How well do first-principles methods describe Cu5Si2S7 (Cc)?

Volume
- calculated, r2SCAN meta-GGA: 17.45 Å³/atom
- measured: 17.54 Å³/atom (diffraction)